[r2SCAN meta-GGA] Ni3V2O8 (space group Cmce) (remark: the magnetic order is undecided): maximum magnetic moment on an individual atom = 1.61 μ_B, J_s = 0.17 T, energy change from FM to the most stable non-FM ordering = -2 meV per magnetic atom; vs experiment: ordered moment = 2.28 μB (single crystal, for Ni, 0.1 K, single-crystal neutron diffraction)
[Boltzmann equation in r2SCAN+D4] Si2Se (space group Cmcm) (remark: without scattering by electrons): r2SCAN BTE lattice thermal conductivity at 300 K, averaged over x, y and z = 20.97 W/m-K, lowest principal lattice thermal conductivity at 300 K from the phonon Boltzmann equation with r2SCAN force constants = 1.69 W/m-K, κ_lat anisotropy (most conductive over least conductive direction) at T = 300 K in r2SCAN with a dispersion correction = 20.0
[r2SCAN meta-GGA] SrMgIn3 (space group I-4m2): crystal density = 5.43 g/cm^3, energy relative to competing phases = -17 meV per atom, cohesive energy (E_coh) = 2.58 eV atom⁻¹, D(E_F) = 0.23 per eV per atom
[r2SCAN meta-GGA] ordered CdTe0.5S0.5 (space group P3m1, #156): theoretical Kane energy at the minimum direct band gap = 1.47 eV
[G0W0 from r2SCAN] Li2TeCl6 (space group P-31m): onset energy of fast electron-initiated impact ionization (G0W0) = 5.32 eV, one-shot GW band gap adopted for the impact-ionization rate calculation = 4.22 eV, G0W0 onset of fast hole-initiated impact ionisation = 10.5 eV, electron lifetime τ(E_c + 15 eV) from G_0W_0 = 0.90 fs
[r2SCAN meta-GGA] La4Zn2O (space group I4/mmm, #139): volume per atom = 27.0 Å³/atom
[r2SCAN meta-GGA] MoP2 (space group Cmc21): theoretical band gap E_g = 0.00 eV; vs experiment: band gap = 0 eV (orthorhombic Cmc21, metallic, no gap)
[r2SCAN+rVV10] Ga2As2Te5 (space group P-3m1): magnetic moment = 0.00 μ_B/atom
[r2SCAN meta-GGA] Cu2Ge (space group P63/mmc, #194): crystal density = 8.32 g/cm^3, cohesive energy (E_coh) = 3.73 eV atom⁻¹, D(E_F) = 0.287 per eV per atom
[HSE06 hybrid DFT] ordered GeSe0.5S0.5 (space group P21/m, #11): theoretical E_g (direct) = 1.55 eV; vs experiment: GeSe0.5S0.5 (alloy, Pnma): smallest direct gap = 1.38 eV (polarised absorption and photoreflectance)
[r2SCAN meta-GGA] CaPbTe2 (space group P4/mmm), (110) surface: E_vac − E_VBM = 4.65 eV
[r2SCAN meta-GGA] α-Bi2O3 (space group P21/c, #14): bulk modulus K = 54 GPa; vs experiment: bulk modulus = 85.4 GPa (alpha, monoclinic, powder, 300 K, high-pressure synchrotron XRD)
[isotropic Eliashberg theory in r2SCAN] Ti6CO2 (space group P-31m, #162): T_c (iso. Eliashberg, r2SCAN, incl. any SOC correction) = 14.6 K
[r2SCAN+rVV10] LiSO3F (space group C2/m, #12): volume per atom = 12.2 Å³/atom; vs experiment: volume = 13.50 Å³/atom (diffraction)
[PBEsol, harmonic] Hf8Ni4N (space group Imma, #74): PBEsol frequency of the lowest zone-center optical mode (imaginary given as negative) = 33 cm-1, GGA-PBEsol frequency of the top Gamma-point phonon excluding the LO shift = 547 cm-1, lowest cell-doubling zone-boundary phonon frequency from PBEsol (imaginary frequencies given as negative) = -19 cm-1, most negative phonon frequency (PBEsol, 0 if no imaginary modes) = -19 cm-1, maximum phonon frequency (PBEsol) = 548 cm-1
[r2SCAN meta-GGA] orthorhombic NiGe (space group Pnma), (111) surface, no spin: WF = 4.66 eV